Calculated properties

* CoV11 (Immm), uniaxial strain ∥ [001]: +1.2%: PET-OMat-S (machine-learned potential) energy relative to the unstrained cell 0.268 meV/atom, uniaxial stress, positive in tension 0.572 GPa
* Sn2Zn2SeTe3 (P3m1): r²SCAN-L (remark: doubtful: it includes the strain energy of another functional's geometry) formation energy -0.29 eV per atom
* Hg5Se4Te4Zn3 (P3m1), ordered Cm structure with 50% unlike-atom pairs: Stillinger-Weber (force field) (remark: without LO-TO splitting) highest zone-center phonon 290 cm⁻¹
* FNa2S2V (C2/m), P = 8 GPa: MACE-MPA-0 (machine-learned potential) volume 14.6 Å³ per atom
* Ga3Al2N3As2 (Cm): PBEsol formation energy -0.46 eV per atom
* As3Ba2Pd2Pt2 (I-4m2): PET-MAD-S 1.6 (machine-learned potential) elastic constant C44 34.33 GPa, Poisson's ratio (Hill average) 0.330, longitudinal speed of sound in a polycrystal 3.855 km/s, transverse speed of sound in a polycrystal 1.943 km/s, elastic Debye temperature 231.3 K
* zinc antimonate (ZnSb2O6) (C2/m), in the unit cell of ZnV2O6: HSE06 calculated smallest direct gap 2.977 eV; vs experiment: unstrained ZnSb2O6 (tri-rutile, P42/mnm): band gap 3.38 eV (single crystal, optical absorption)
* Co4Pt7 (P-1): EAM (force field) lowest optical phonon at the zone centre (negative if imaginary) 67.56 cm⁻¹
* Ag3HgSe2 (R32): SevenNet-l3i5 (machine-learned potential) (remark: doubtful: it relaxed to a cell whose proportions differ from the given one's by over 8%) bulk modulus 48 GPa
* CdCu2S2Se2Si (Fmm2): OFR2 volume 20.4 Å³ per atom
* FeNi6Zr (P4/mmm): EAM (force field) bulk modulus 162 GPa
* HfSe8TaZr2 (P2/m), uniaxial strain ∥ [100]: +2.4%: r²SCAN+rVV10 density of states within about 0.4 eV of the Fermi level 0.311 states/eV per atom